- ZrS2, sheet: MS2 theoretical band gap 1.55 eV
- BaTlO6I (P312, No. 149): PBEsol+D3(BJ) theoretical band gap 1.83 eV
- ScRhSnAl4 intermetallic (P4/mmm, No. 123), under biaxial strain of -0.5% in the (100) plane: r2SCAN+SOC theoretical band gap 0.00 eV
- ZnY2SiN4 (I-42m, No. 121), same cell size and shape as ZnY2GeN4: r2SCAN meta-GGA theoretical band gap 0.99 eV
- orpiment (diarsenic trisulfide), uniaxial strain ε = -1.2% along [001]: TM theoretical band gap 1.96 eV [experimental value: unstrained As2S3 (monoclinic alpha (orpiment), P21/c): band gap 2.7 eV (optical absorption)]
- Ag8Ga intermetallic (I4/mmm, No. 139), same cell size and shape as Ag8Pb: HSE06 hybrid DFT theoretical band gap 0.00 eV
- Ta2Ru4CoNi (P4/mmm), -3% uniaxial strain along [001]: r2SCAN meta-GGA theoretical band gap 0.00 eV
- barium strontium zirconium sulfide BaSrZrS4 (I4mm, No. 107): HSE06 hybrid DFT theoretical band gap 1.26 eV
- Mo2RuCo3 intermetallic (R-3m, No. 166): TM theoretical band gap 0.00 eV
- Mg2Zn5STe6 (Cm): PBE0-1/3 theoretical band gap 3.26 eV
- C10H8Br2F2Sb2Pt (P-1, No. 2): optB88-vdW theoretical band gap 0.56 eV
- TaSiC2 (P-4m2, No. 115), same cell size and shape as TiSiC2: HSE06 hybrid DFT theoretical band gap 0.00 eV